We ran PET-OMAD-S (machine-learned potential) on lanthanum platinum gallium germanide (LaPt2GaGe) (space group I4mm, #107) (remark: without LO-TO splitting) and found that its top zone-centre optical mode is 222 cm⁻¹.
When KH2I (space group P2_1/m, #11) is calculated with HSE06+D3 (remark: without LO-TO splitting), the top zone-centre optical mode is 4366 cm⁻¹.
We ran DFT (PBEsol) on sodium aluminum gallium sulfide (Na2AlGaS4) (space group I-42m, #121) (fixed Na2AlGaSe4 cell) and found that its lowest q = 0 optical phonon frequency ν_opt (minus sign if imaginary) is -39.00 cm⁻¹, its direction-averaged optical dielectric constant is 4.788, its direction-averaged n(0) is 2.188 and its birefringence Δn (n_e − n_o) is 0.234.
When 27R-silicon carbide (uniaxial strain ∥ [1-100]: +3%, transverse dimensions constant) is calculated with HSE06 hybrid DFT, the lowest q = 0 optical phonon frequency ν_opt (minus sign if imaginary) is 101.5 cm⁻¹.
We ran r2SCAN meta-GGA on zirconium gallium antimonide (Zr2GaSb3) (space group P-4m2, #115) (+1.2% shear, axes [100] and [001]) and found that its lowest q = 0 optical phonon frequency ν_opt (minus sign if imaginary) is 83.42 cm⁻¹.
When CuHg2GaTe2SeS (space group P1, #1) is calculated with HSE06 hybrid DFT, the electron band mass is 0.06 m0.
We ran DD-r2SCANH on P4O2S2TeSe (space group Cm) and found that its computed minimum direct band gap is 1.679 eV.
When MoN2F4 (space group P-1, #2) (pressure: 2 GPa) is calculated with r2SCAN+rVV10, the average volume per atom is 14 Å³ per atom.
We ran DFT (PBEsol) on lanthanum lutetium oxide (LaLu3O6) (space group R3, #146) and found that its ε(0) is 18.
We ran DFT (PBEsol) on intermetallic Ag3CuIn2 (space group Pm, #6) and found that its lattice parameter a is 3.094 Å, its lattice parameter b is 4.607 Å, its lattice parameter c is 7.478 Å, its density is 9.819 g/cm³, its avg. NN distance r_NN is 2.828 Å and its average distance between Cu and its 12 nearest neighbours is 2.884 Å.
When intermetallic LiMgPtSn (space group F-43m, #216) is calculated with DFT (PBEsol), the intrinsic resistivity at 300 K is 9 μΩ cm.
We ran DFT-LDA on CaV2O6 (space group C2/m) (-4.5% biaxial strain in the (001) plane, other dimensions held) and found that its computed minimum direct band gap is 2.757 eV.
When intermetallic NbNi2 (space group Cmcm, #63) (biaxially strained by +1.6% in the (001) plane) is calculated with LAK, the computed E_gap is 0.0 eV.
When intermetallic FeGa2 (space group Fddd, #70) is calculated with SevenNet-0 (machine-learned potential), the Debye temperature from elastic constants is 276.1 K.
When silver dicyanamide (space group Cmcm, #63) is calculated with HSE06+D3, the computed E_gap is 4.3 eV.
When ilmenite lithium niobate (biaxially strained by +2% in the (11-20) plane) is calculated with HSE06 hybrid DFT (remark: without LO-TO splitting), the top zone-centre optical mode is 807 cm⁻¹. As measured, unstrained LiNbO3 (R-3) has a highest zone-centre phonon of 738 cm⁻¹ (powder, Raman scattering).